Relaxed structures from a DFT study of Al on Ta's site in SrBi2Ta2O9 (Cmc21)

They can include metastable forms and reference structures, such as a clean host or a free molecule. Learned potentials proposed many of the starting structures, and made any amorphous part.

A periodic cell (1 Al, 16 Bi, 72 O, 8 Sr and 15 Ta atoms, charge +1, net moment 1 μB), relaxed in DD-RSH-CAM with forces of up to 0.11 eV/Å left:
112
Lattice="0 0 -11.1166 0 11.1055 -5.5583 12.5713 -2.7764 0" pbc="T T T"
O 1.734 8.367 -15.459
O 10.506 8.38 -15.51
O 6.357 8.453 -15.08
O 12.569 3.964 -14.136
O 8.696 4.529 -14.144
O 3.932 7.294 -14.118
Ta 10.565 4.189 -14.013
Ta 2.096 6.894 -14.031
Sr 0.056 9.74 -14.033
Bi 7.535 6.814 -13.518
Bi 5.013 9.5 -13.383
Bi 5.039 3.933 -13.273
O 10.55 2.737 -12.734
O 1.717 2.753 -12.667
O 2.021 5.532 -12.706
O 10.9 5.53 -12.671
O 1.678 8.312 -12.68
O 10.449 8.284 -12.726
O 6.419 5.389 -12.354
O 6.23 8.119 -12.353
O 6.174 2.472 -12.229
O 8.725 0.944 -11.435
O 3.929 3.914 -11.396
O 3.924 9.418 -11.439
Ta 2.086 9.774 -11.35
O 0.022 4.365 -11.289
O 8.692 6.445 -11.273
O 12.529 7.171 -11.284
Bi 4.947 0.942 -11.232
Sr 0.055 1.39 -11.219
Ta 10.549 1.386 -11.238
Ta 2.088 4.088 -11.158
Sr 0.077 6.919 -11.246
Ta 10.585 6.954 -11.229
Bi 7.782 4.621 -10.737
Bi 5.08 7.019 -10.675
Bi 7.67 -1.193 -10.598
O 10.516 2.826 -9.957
O 10.459 8.378 -9.955
O 10.899 0.032 -9.897
O 2.007 0.058 -9.879
O 2.076 5.58 -9.922
O 10.926 5.576 -9.893
O 1.724 8.365 -9.907
O 6.32 0.211 -9.801
O 1.77 2.761 -9.837
O 6.37 5.646 -9.594
O 6.253 8.46 -9.615
O 4.494 2.049 -9.02
O 8.676 -0.959 -8.645
O 8.713 4.594 -8.601
O 3.964 7.284 -8.597
O 12.537 -1.593 -8.533
Ta 10.563 -1.367 -8.457
Al 1.812 1.366 -8.477
Sr 0.052 4.176 -8.479
Ta 10.549 4.198 -8.464
O 0.038 6.739 -8.543
Ta 2.066 7.008 -8.49
Sr 0.083 9.748 -8.462
O 3.72 1.508 -8.149
Bi 4.968 9.319 -7.993
Bi 7.599 1.173 -7.78
Bi 7.628 6.762 -7.768
Bi 5.03 4.149 -7.635
O 10.538 2.744 -7.191
O 2.064 5.546 -7.165
O 10.532 8.307 -7.19
O 1.911 -0.014 -7.146
O 10.893 -0.025 -7.114
O 1.688 2.763 -7.113
O 10.927 5.537 -7.116
O 1.777 8.334 -7.115
O 6.36 -0.186 -6.819
O 6.268 2.647 -6.802
O 6.219 8.14 -6.806
O 6.36 5.457 -6.687
O 8.678 1.048 -5.902
O 3.95 3.939 -5.831
Ta 2.038 4.112 -5.783
O 0 4.411 -5.771
O 8.703 6.618 -5.844
O 3.958 9.582 -5.793
O 0.012 9.953 -5.77
Sr 0.07 1.389 -5.711
Ta 10.549 1.405 -5.691
Ta 10.561 6.948 -5.686
Sr 0.079 6.955 -5.69
Ta 2.084 9.784 -5.6
Bi 7.589 -1.236 -5.063
Bi 5.1 1.565 -5.039
Bi 7.632 4.308 -4.962
Bi 5.09 7.133 -5.029
O 2.065 0.026 -4.368
O 10.89 0.049 -4.359
O 10.486 2.824 -4.402
O 2.036 5.591 -4.382
O 1.749 2.816 -4.339
O 10.893 5.593 -4.345
O 6.4 0.16 -4.067
O 6.317 2.917 -3.978
O 6.4 5.754 -3.982
O 12.568 -1.592 -3.048
O 8.69 -0.948 -3.046
O 3.942 1.695 -2.982
Ta 10.563 -1.353 -2.904
Ta 2.09 1.399 -2.922
Sr 0.073 4.19 -2.897
Bi 7.647 1.136 -2.333
O 2.018 0.013 -1.581
O 10.943 -0.021 -1.571
O 6.318 -0.195 -1.365

A periodic cell (1 Al, 16 Bi, 72 O, 8 Sr and 15 Ta atoms), relaxed in DD-RSH-CAM:
112
Lattice="0 0 -11.1166 0 11.1055 -5.5583 12.5713 -2.7764 0" pbc="T T T"
O 1.69 8.339 -15.451
O 10.533 8.345 -15.513
O 6.247 8.52 -15.114
O 8.707 4.483 -14.201
O 0.021 6.713 -14.102
O 3.903 7.32 -14.128
Ta 10.548 4.159 -14.032
Ta 2.066 6.948 -13.963
Sr 12.568 6.945 -14.021
Bi 4.993 4.012 -13.428
Bi 7.545 6.749 -13.38
Bi 5.01 9.499 -13.402
O 10.539 2.712 -12.743
O 2.07 5.508 -12.713
O 10.894 5.5 -12.678
O 1.651 8.282 -12.652
O 10.481 8.255 -12.738
O 6.207 2.589 -12.378
O 6.35 5.351 -12.35
O 6.23 8.15 -12.344
O 8.69 1.001 -11.385
O 3.902 3.743 -11.439
O 3.884 9.352 -11.412
Sr 0.001 1.361 -11.255
O 0.019 4.375 -11.311
O 8.67 6.497 -11.348
O 12.529 7.149 -11.269
Ta 2.05 9.779 -11.322
Ta 10.512 1.363 -11.248
Ta 2.056 4.07 -11.182
Sr 0.023 6.908 -11.223
Ta 10.512 6.92 -11.236
Bi 5.112 1.601 -10.845
Bi 7.569 -1.178 -10.607
Bi 7.536 4.397 -10.595
Bi 5.003 7.165 -10.6
O 10.456 8.357 -9.951
O 2.069 0.016 -9.893
O 10.895 0.01 -9.905
O 1.71 2.71 -9.916
O 10.514 2.798 -9.949
O 2.088 5.53 -9.911
O 10.885 5.554 -9.887
O 1.688 8.333 -9.906
O 6.363 0.223 -9.595
O 6.138 2.933 -9.562
O 6.22 8.54 -9.577
O 6.334 5.756 -9.547
O 8.679 -1.032 -8.642
Al 1.787 1.242 -8.582
O 8.683 4.516 -8.571
O 0.018 6.683 -8.551
O 3.917 7.341 -8.593
O 12.553 -1.602 -8.525
Ta 10.518 -1.397 -8.475
Sr 0.061 4.14 -8.489
Ta 10.52 4.161 -8.47
Ta 2.06 6.995 -8.484
Sr 0.037 9.726 -8.482
Bi 7.477 1.229 -7.903
O 3.164 2.149 -7.777
Bi 4.965 4.052 -7.803
Bi 7.538 6.765 -7.828
Bi 4.982 9.521 -7.833
O 1.913 -0.089 -7.19
O 1.942 2.699 -7.197
O 10.557 2.719 -7.168
O 10.519 8.284 -7.183
O 10.859 -0.056 -7.118
O 2.118 5.534 -7.146
O 10.918 5.508 -7.118
O 1.69 8.299 -7.116
O 6.336 -0.172 -6.81
O 6.135 2.578 -6.838
O 6.322 5.407 -6.769
O 6.223 8.178 -6.789
O 0.108 4.252 -5.903
O 8.687 1.06 -5.778
O 3.95 3.863 -5.76
O 8.691 6.565 -5.827
O 3.9 9.353 -5.819
O 0.014 9.94 -5.774
Sr 0.061 1.382 -5.723
Ta 10.503 1.35 -5.713
Ta 2.1 4.221 -5.651
Sr 0.026 6.913 -5.701
Ta 10.528 6.915 -5.703
Ta 2.062 9.733 -5.63
Bi 7.528 -1.176 -5.088
Bi 4.993 1.633 -5.08
Bi 5.038 7.16 -5.056
Bi 7.559 4.374 -5.046
O 2.067 0.033 -4.382
O 10.928 0.013 -4.355
O 1.724 2.796 -4.353
O 10.642 2.777 -4.406
O 2.051 5.589 -4.362
O 10.907 5.56 -4.354
O 6.35 0.204 -4.025
O 6.231 2.971 -4.01
O 6.368 5.754 -3.993
O 12.566 -1.629 -3.02
O 8.684 -0.958 -3.033
O 3.9 1.772 -2.993
Ta 10.527 -1.376 -2.925
Ta 2.07 1.399 -2.907
Sr 0.016 4.174 -2.887
Bi 7.562 1.153 -2.366
O 2.063 -0.032 -1.597
O 10.911 -0.04 -1.563
O 1.652 2.739 -1.573
O 6.287 -0.097 -1.217

A periodic cell (1 Al, 16 Bi, 72 O, 8 Sr and 15 Ta atoms, charge -2), relaxed in DD-RSH-CAM with forces of up to 0.11 eV/Å left:
112
Lattice="0 0 -11.1166 0 11.1055 -5.5583 12.5713 -2.7764 0" pbc="T T T"
O 1.682 8.357 -15.459
O 10.515 8.376 -15.518
O 6.23 8.495 -15.13
O 8.694 4.559 -14.148
O 0 6.705 -14.107
O 3.899 7.308 -14.149
Ta 10.524 4.194 -14.033
Ta 2.068 6.91 -14.04
Sr 0.058 9.782 -14.029
Bi 4.996 3.91 -13.39
Bi 7.544 6.715 -13.403
Bi 5.021 9.499 -13.406
O 10.508 2.733 -12.744
O 1.666 2.766 -12.683
O 2.058 5.538 -12.697
O 10.917 5.523 -12.673
O 1.678 8.32 -12.694
O 10.513 8.285 -12.74
O 6.228 2.6 -12.346
O 6.338 5.346 -12.346
O 6.22 8.124 -12.347
O 8.682 1.02 -11.361
O 3.891 3.762 -11.358
O 8.692 6.548 -11.394
O 3.902 9.36 -11.391
Ta 10.521 1.388 -11.254
O 12.57 1.632 -11.33
O 12.564 7.172 -11.316
Ta 2.069 9.783 -11.349
Sr 0.045 1.381 -11.2
Ta 2.049 4.114 -11.189
Sr 0.049 6.946 -11.25
Ta 10.518 6.931 -11.25
Bi 7.533 -1.177 -10.603
Bi 7.463 4.313 -10.643
Bi 5.007 7.152 -10.621
Bi 4.821 1.556 -10.441
O 10.507 2.826 -9.961
O 10.503 8.368 -9.958
O 2.061 0.05 -9.887
O 10.908 0.043 -9.902
O 1.689 2.791 -9.889
O 2.058 5.572 -9.92
O 10.9 5.583 -9.891
O 1.686 8.351 -9.91
O 6.153 2.938 -9.55
O 6.328 5.734 -9.589
O 6.214 8.519 -9.566
O 6.3 0.16 -9.523
O 8.709 -0.971 -8.602
O 3.828 1.807 -8.57
O 8.683 4.54 -8.581
O 3.908 7.316 -8.595
Ta 10.567 -1.37 -8.469
O 0.002 1.194 -8.533
Al 1.994 1.436 -8.474
Sr 0.045 4.16 -8.467
Ta 10.516 4.179 -8.472
O 0 6.707 -8.549
Ta 2.061 7.015 -8.479
Sr 0.044 9.734 -8.483
Bi 4.884 3.829 -7.85
Bi 7.512 6.674 -7.851
Bi 7.554 1.149 -7.843
Bi 5.018 9.516 -7.819
O 10.501 2.731 -7.182
O 10.519 8.279 -7.182
O 2.022 0.017 -7.143
O 10.897 -0.024 -7.106
O 1.683 2.776 -7.131
O 2.058 5.55 -7.144
O 10.917 5.52 -7.114
O 1.694 8.328 -7.122
O 6.355 -0.21 -6.779
O 6.187 2.548 -6.788
O 6.33 5.331 -6.77
O 6.203 8.113 -6.787
O 8.683 1.007 -5.815
Sr 0.051 1.376 -5.753
O 12.556 1.633 -5.771
O 3.892 3.756 -5.783
Ta 2.044 4.096 -5.769
O 8.699 6.549 -5.819
O 3.904 9.385 -5.789
O 0.011 9.964 -5.763
Ta 10.517 1.385 -5.688
Sr 0.052 6.933 -5.695
Ta 10.524 6.932 -5.697
Ta 2.072 9.779 -5.614
Bi 5.01 1.565 -5.074
Bi 7.506 4.349 -5.104
Bi 5.027 7.123 -5.072
Bi 7.551 -1.191 -5.045
O 2.06 0.021 -4.355
O 10.506 2.825 -4.396
O 2.04 5.573 -4.372
O 10.907 0.034 -4.336
O 1.656 2.795 -4.342
O 10.92 5.59 -4.337
O 6.349 0.186 -4.007
O 6.202 2.952 -4.027
O 6.343 5.727 -4.016
O 8.699 -1.026 -3.048
O 0 1.149 -2.999
O 3.887 1.773 -3.029
Ta 10.53 -1.375 -2.914
Ta 2.05 1.403 -2.916
Sr 0.027 4.189 -2.917
Bi 7.513 1.204 -2.252
O 2.056 0.001 -1.576
O 10.905 -0.033 -1.553
O 6.374 -0.231 -1.237

A periodic cell (1 Al, 16 Bi, 72 O, 8 Sr and 15 Ta atoms, charge -1, net moment 1 μB), relaxed in DD-RSH-CAM with forces of up to 0.11 eV/Å left:
112
Lattice="0 0 -11.1166 0 11.1055 -5.5583 12.5713 -2.7764 0" pbc="T T T"
O 1.672 8.335 -15.46
O 10.512 8.356 -15.507
O 6.229 8.521 -15.112
O 8.686 4.545 -14.159
O 12.562 3.929 -14.103
O 3.899 7.308 -14.149
Ta 10.531 4.178 -14.023
Ta 2.062 6.895 -14.042
Sr 0.04 9.753 -14.027
Bi 5.001 3.984 -13.407
Bi 7.548 6.744 -13.383
Bi 5.01 9.503 -13.399
O 1.666 2.743 -12.667
O 10.533 2.727 -12.729
O 2.052 5.518 -12.7
O 10.896 5.518 -12.668
O 1.672 8.305 -12.689
O 10.491 8.279 -12.729
O 6.199 2.573 -12.36
O 6.347 5.355 -12.346
O 6.217 8.14 -12.34
O 8.686 1.011 -11.375
O 3.906 3.767 -11.41
O 8.676 6.55 -11.367
O 3.895 9.343 -11.389
O 0.017 4.368 -11.289
O 12.553 7.164 -11.315
Ta 2.058 9.771 -11.344
Sr 0.038 1.372 -11.206
Ta 10.516 1.373 -11.246
Ta 2.06 4.099 -11.18
Sr 0.045 6.921 -11.247
Ta 10.519 6.926 -11.239
Bi 5.044 1.594 -10.719
Bi 7.556 -1.174 -10.598
Bi 7.532 4.379 -10.613
Bi 4.994 7.168 -10.602
O 10.502 2.809 -9.951
O 1.973 0.011 -9.88
O 10.892 0.022 -9.898
O 1.754 2.766 -9.855
O 2.082 5.564 -9.924
O 10.895 5.573 -9.894
O 1.682 8.341 -9.908
O 10.494 8.361 -9.944
O 6.345 0.21 -9.574
O 6.175 2.969 -9.59
O 6.334 5.747 -9.553
O 6.209 8.533 -9.561
O 8.688 -1.004 -8.609
O 3.704 1.76 -8.569
O 12.566 3.919 -8.555
O 8.68 4.548 -8.592
O 3.907 7.321 -8.579
O 12.561 -1.595 -8.525
Ta 10.542 -1.381 -8.462
Al 1.851 1.378 -8.464
Sr 0.032 4.153 -8.468
Ta 10.516 4.171 -8.466
Ta 2.051 7.004 -8.478
Sr 0.038 9.73 -8.479
Bi 7.547 1.178 -7.843
Bi 5.019 4.001 -7.827
Bi 7.543 6.747 -7.841
Bi 4.997 9.512 -7.811
O 10.492 2.729 -7.174
O 2.042 5.531 -7.154
O 10.49 8.28 -7.175
O 2.017 -0.002 -7.15
O 10.874 -0.032 -7.106
O 1.641 2.753 -7.108
O 10.904 5.511 -7.117
O 1.686 8.311 -7.121
O 6.343 -0.195 -6.795
O 6.18 2.564 -6.822
O 6.341 5.364 -6.791
O 6.22 8.148 -6.778
O 8.668 1.01 -5.811
O 12.542 1.627 -5.757
O 3.903 3.797 -5.813
Ta 2.041 4.081 -5.782
O 8.685 6.541 -5.82
O 12.559 7.167 -5.79
O 3.895 9.377 -5.784
Sr 0.029 1.372 -5.721
Ta 10.511 1.38 -5.682
Sr 0.046 6.917 -5.695
Ta 10.527 6.926 -5.693
Ta 2.054 9.764 -5.611
Bi 7.538 -1.178 -5.063
Bi 5.014 1.613 -5.061
Bi 7.571 4.385 -5.038
Bi 5.014 7.154 -5.047
O 2.053 0.012 -4.356
O 10.487 2.814 -4.385
O 2.031 5.564 -4.368
O 10.89 0.023 -4.334
O 1.673 2.789 -4.337
O 10.905 5.574 -4.338
O 6.346 0.199 -4.008
O 6.228 2.967 -4.006
O 6.352 5.752 -4.007
O 12.561 -1.626 -2.991
O 8.678 -0.995 -3.029
O 3.89 1.778 -3.025
Ta 10.519 -1.375 -2.905
Ta 2.054 1.396 -2.912
Sr 0.035 4.174 -2.917
Bi 7.548 1.172 -2.309
O 2.057 -0.015 -1.579
O 10.905 -0.037 -1.551
O 6.323 -0.155 -1.219

A periodic cell (1 Al, 16 Bi, 72 O, 8 Sr and 15 Ta atoms, charge +2), relaxed in DD-RSH-CAM with forces of up to 0.16 eV/Å left:
112
Lattice="0 0 -11.1166 0 11.1055 -5.5583 12.5713 -2.7764 0" pbc="T T T"
O 1.765 8.367 -15.46
O 10.477 8.38 -15.509
O 6.364 8.46 -15.07
O 8.694 4.507 -14.146
O 0.006 6.753 -14.137
O 3.944 7.277 -14.106
Ta 10.574 4.184 -14.007
Ta 2.104 6.893 -14.023
Sr 0.042 9.716 -14.029
Bi 7.552 6.812 -13.498
Bi 5.024 9.49 -13.376
Bi 5.054 3.96 -13.249
O 10.57 2.735 -12.735
O 1.741 2.755 -12.669
O 2.025 5.529 -12.697
O 10.891 5.525 -12.666
O 1.691 8.313 -12.684
O 10.407 8.272 -12.72
O 6.205 2.477 -12.275
O 6.414 5.397 -12.332
O 6.243 8.122 -12.341
O 8.723 0.957 -11.462
O 3.941 3.909 -11.37
O 3.923 9.447 -11.445
Bi 4.995 0.914 -11.348
O 0.028 4.337 -11.274
O 8.686 6.433 -11.258
O 12.526 7.165 -11.296
Ta 2.082 9.775 -11.349
Sr 0.034 1.396 -11.228
Ta 10.551 1.383 -11.232
Sr 0.082 6.912 -11.243
Ta 10.583 6.951 -11.221
Ta 2.094 4.079 -11.146
Bi 7.796 4.61 -10.702
Bi 5.082 6.989 -10.679
Bi 7.664 -1.193 -10.59
O 10.525 2.829 -9.955
O 10.862 0.03 -9.89
O 2.07 5.57 -9.915
O 10.927 5.575 -9.887
O 1.738 8.365 -9.91
O 10.473 8.38 -9.949
O 2 0.068 -9.847
O 6.306 0.238 -9.833
O 1.774 2.741 -9.819
O 6.364 5.636 -9.574
O 6.243 8.453 -9.628
O 4.457 1.975 -8.97
O 8.639 -0.974 -8.638
O 8.715 4.594 -8.598
O 3.974 7.259 -8.586
O 12.482 -1.604 -8.53
Al 1.681 1.359 -8.465
Sr 0.031 4.186 -8.478
Ta 10.55 4.205 -8.456
O 0.043 6.75 -8.539
Ta 2.059 7.011 -8.484
Sr 0.079 9.749 -8.456
Ta 10.509 -1.376 -8.445
O 3.82 1.315 -8.218
Bi 4.951 9.285 -8.026
Bi 7.613 1.208 -7.769
Bi 7.646 6.815 -7.769
Bi 5.053 4.249 -7.637
O 1.896 -0.001 -7.151
O 10.547 2.742 -7.19
O 2.052 5.546 -7.168
O 10.546 8.31 -7.185
O 10.854 -0.033 -7.111
O 1.742 2.734 -7.138
O 10.928 5.536 -7.107
O 1.798 8.346 -7.113
O 6.236 2.67 -6.917
O 6.377 -0.184 -6.833
O 6.228 8.167 -6.813
O 6.351 5.509 -6.683
O 8.667 1.085 -5.885
O 8.695 6.628 -5.856
O 3.966 3.989 -5.849
Ta 2.049 4.115 -5.784
O 0.008 4.375 -5.798
O 3.966 9.66 -5.795
Sr 0.055 1.394 -5.696
Ta 10.549 1.406 -5.689
Ta 10.558 6.949 -5.678
Sr 0.085 6.953 -5.685
O 0.012 9.955 -5.743
Ta 2.088 9.798 -5.588
Bi 7.568 -1.229 -5.088
Bi 5.08 1.569 -4.985
Bi 5.103 7.14 -5.016
Bi 7.645 4.316 -4.947
O 2.044 0.02 -4.364
O 10.882 0.051 -4.354
O 1.773 2.809 -4.354
O 10.513 2.823 -4.402
O 2.028 5.575 -4.38
O 10.878 5.592 -4.343
O 6.391 0.163 -4.071
O 6.311 2.934 -3.996
O 6.411 5.764 -3.974
O 8.685 -0.939 -3.03
O 0.006 1.204 -3.043
O 3.957 1.638 -3.001
Ta 10.554 -1.349 -2.902
Ta 2.077 1.396 -2.918
Sr 0.081 4.186 -2.893
Bi 7.698 1.141 -2.365
O 2.002 0.024 -1.571
O 10.941 -0.019 -1.569
O 6.317 -0.18 -1.407

A periodic cell (1 Al, 16 Bi, 72 O, 8 Sr and 15 Ta atoms, charge +4), relaxed in DD-RSH-CAM with forces of up to 0.20 eV/Å left:
112
Lattice="0 0 -11.1166 0 11.1055 -5.5583 12.5713 -2.7764 0" pbc="T T T"
O 1.649 8.422 -15.45
O 10.579 8.377 -15.473
O 6.301 8.26 -15
O 8.666 4.537 -14.08
O 0.068 6.743 -14.069
Sr 12.504 6.99 -14.054
O 3.904 7.731 -14.125
Ta 10.494 4.195 -14.008
Ta 2.045 6.992 -14.031
Bi 5.029 3.956 -13.489
Bi 5.19 9.369 -13.45
Bi 7.533 6.602 -13.426
O 1.711 2.735 -12.656
O 10.538 2.782 -12.698
O 2.202 5.556 -12.75
O 10.906 5.585 -12.661
O 10.558 8.332 -12.698
O 1.675 8.316 -12.632
O 6.175 2.574 -12.337
O 6.319 5.331 -12.263
O 6.216 8.097 -12.264
O 3.749 9.928 -12.08
O 0.247 10.138 -11.489
O 0.045 4.433 -11.396
Sr 12.547 -1.365 -11.252
O 8.652 1.071 -11.32
O 3.9 3.677 -11.318
Sr 12.54 4.134 -11.268
Ta 2.016 4.151 -11.295
O 8.66 6.639 -11.28
Ta 10.435 6.957 -11.264
Ta 10.472 1.387 -11.239
Ta 2.039 9.65 -11.21
Bi 4.853 1.792 -10.767
Bi 7.538 4.221 -10.572
Bi 7.403 -1.312 -10.533
Bi 5.083 6.908 -10.519
O 2.263 0.121 -10.036
O 2.133 5.642 -10.01
O 10.917 0.053 -9.893
O 10.546 2.825 -9.931
O 1.618 2.934 -9.87
O 10.976 5.637 -9.927
O 1.864 8.409 -9.883
O 10.606 8.368 -9.935
O 6.219 2.825 -9.569
O 6.329 5.591 -9.486
O 6.223 8.394 -9.515
O 5.846 -0.346 -9.294
O 2.316 -0.006 -8.749
O 8.695 -1.043 -8.582
O 8.714 4.548 -8.589
O 0.051 6.757 -8.644
Ta 10.528 -1.343 -8.462
O 0.088 1.221 -8.492
Al 1.795 1.87 -8.481
O 3.676 2.026 -8.534
Ta 10.554 4.219 -8.481
Ta 2.096 6.82 -8.498
Sr 12.518 6.998 -8.469
O 3.936 7.201 -8.506
Sr 12.484 1.469 -8.438
Bi 7.597 6.703 -7.762
Bi 5.034 9.465 -7.765
Bi 7.497 1.122 -7.723
Bi 5.037 3.961 -7.723
O 2.011 5.497 -7.17
O 1.625 8.254 -7.163
O 10.868 0.034 -7.101
O 10.619 2.816 -7.146
O 10.936 5.572 -7.119
O 10.578 8.308 -7.145
O 1.633 2.801 -7.009
O 6.311 -0.296 -6.71
O 6.246 2.575 -6.703
O 6.342 5.362 -6.682
O 6.263 8.124 -6.645
O 8.646 1.167 -5.89
Ta 2.033 9.514 -5.853
O 3.921 3.877 -5.79
O 8.699 6.617 -5.802
O 3.886 9.196 -5.827
Sr 12.517 -1.303 -5.661
Ta 10.503 1.415 -5.675
Ta 2.07 4.131 -5.655
Sr 12.528 4.116 -5.662
Ta 10.529 6.948 -5.673
O 0.061 10.001 -5.725
O 12.555 1.641 -5.642
Bi 5.022 7.017 -5.086
Bi 7.501 -1.349 -4.987
Bi 5.003 1.451 -4.981
Bi 7.521 4.215 -5.03
O 2.207 0.099 -4.468
O 10.493 2.859 -4.353
O 2.162 5.697 -4.393
O 10.795 0.052 -4.32
O 1.732 2.856 -4.265
O 10.902 5.587 -4.325
O 6.304 0.07 -3.942
O 6.239 2.866 -3.949
O 6.299 5.581 -3.926
O 8.649 -1.141 -2.978
O 0.047 1.189 -3.002
O 3.925 1.761 -2.993
Ta 10.492 -1.372 -2.898
Ta 2.074 1.384 -2.913
Sr 12.545 1.402 -2.912
Bi 7.501 1.121 -2.216
O 2.104 -0.06 -1.593
O 10.869 -0.006 -1.554
O 6.295 -0.202 -1.111

A periodic cell (16 Bi, 72 O, 8 Sr and 16 Ta atoms), relaxed in HSE06 with forces of up to 0.17 eV/Å left:
112
Lattice="0 0 -11.1166 0 11.1055 -5.5583 12.5713 -2.7764 0" pbc="T T T"
O 10.481 8.36 -15.499
O 1.702 8.348 -15.417
O 6.268 8.451 -15.098
O 8.655 4.511 -14.114
O 0.012 6.69 -14.087
O 3.929 7.287 -14.12
Ta 10.493 4.161 -14.007
Ta 2.086 6.933 -14.005
Sr 0.003 9.708 -13.995
Bi 5.024 3.951 -13.43
Bi 7.55 6.738 -13.422
Bi 5.04 9.509 -13.438
O 10.497 2.698 -12.723
O 2.093 5.461 -12.736
O 10.495 8.254 -12.723
O 1.684 2.712 -12.636
O 10.886 5.492 -12.638
O 1.7 8.264 -12.633
O 6.276 2.628 -12.315
O 6.314 5.393 -12.318
O 6.282 8.184 -12.316
O 3.921 3.769 -11.354
O 8.657 6.566 -11.352
O 8.661 0.993 -11.346
O 0.008 4.391 -11.294
O 3.924 9.333 -11.337
O 0.004 9.934 -11.308
Sr 0.005 1.355 -11.22
Ta 10.498 1.36 -11.229
Ta 2.081 4.139 -11.228
Sr 0.004 6.916 -11.214
Ta 10.499 6.913 -11.228
Ta 2.09 9.689 -11.226
Bi 7.544 -1.224 -10.657
Bi 5.03 1.546 -10.656
Bi 7.519 4.314 -10.67
Bi 5.021 7.108 -10.643
O 2.106 5.594 -9.952
O 2.095 0.037 -9.945
O 10.89 0.013 -9.864
O 1.694 2.796 -9.86
O 10.486 2.808 -9.937
O 10.881 5.568 -9.86
O 1.695 8.351 -9.86
O 10.49 8.364 -9.937
O 6.305 0.116 -9.541
O 6.262 2.887 -9.544
O 6.297 5.662 -9.54
O 6.271 8.443 -9.542
O 8.657 -1.034 -8.563
O 3.921 1.741 -8.563
O 3.924 7.294 -8.576
O 0.006 1.123 -8.536
Ta 2.079 1.382 -8.45
O 8.654 4.511 -8.539
O 0.016 6.677 -8.536
Ta 10.496 -1.393 -8.449
Sr -0.001 4.16 -8.442
Ta 10.487 4.162 -8.448
Ta 2.075 6.936 -8.448
Sr 0.01 9.714 -8.44
Bi 7.542 1.193 -7.882
Bi 5.023 3.965 -7.871
Bi 7.548 6.732 -7.869
Bi 5.035 9.516 -7.872
O 2.087 -0.085 -7.17
O 10.503 2.698 -7.167
O 2.102 5.466 -7.176
O 10.498 8.251 -7.165
O 10.893 -0.061 -7.08
O 1.682 2.712 -7.078
O 10.901 5.492 -7.082
O 1.698 8.262 -7.073
O 6.316 -0.157 -6.763
O 6.264 2.618 -6.763
O 6.303 5.396 -6.758
O 6.272 8.174 -6.759
O 8.659 1.007 -5.793
O 3.924 3.765 -5.799
O 8.661 6.548 -5.799
O 3.928 9.34 -5.791
Sr 0.005 1.351 -5.656
Ta 10.496 1.36 -5.673
Ta 2.082 4.134 -5.67
O 0.013 4.386 -5.747
Sr 0.004 6.912 -5.657
Ta 10.499 6.913 -5.672
Ta 2.087 9.688 -5.67
O 0.005 9.936 -5.741
Bi 7.528 -1.235 -5.114
Bi 5.036 1.547 -5.099
Bi 7.539 4.326 -5.1
Bi 5.04 7.098 -5.09
O 2.092 0.041 -4.388
O 10.493 2.808 -4.38
O 2.101 5.593 -4.392
O 10.89 0.017 -4.306
O 1.698 2.797 -4.301
O 10.884 5.565 -4.304
O 6.315 0.114 -3.984
O 6.267 2.893 -3.989
O 6.316 5.675 -3.988
O 8.66 -1.024 -2.986
O 0.007 1.133 -2.974
O 3.923 1.746 -2.993
Ta 10.496 -1.39 -2.89
Ta 2.081 1.381 -2.886
Sr 0.007 4.164 -2.88
Bi 7.548 1.177 -2.322
O 2.088 -0.084 -1.612
O 10.901 -0.056 -1.522
O 6.31 -0.151 -1.201
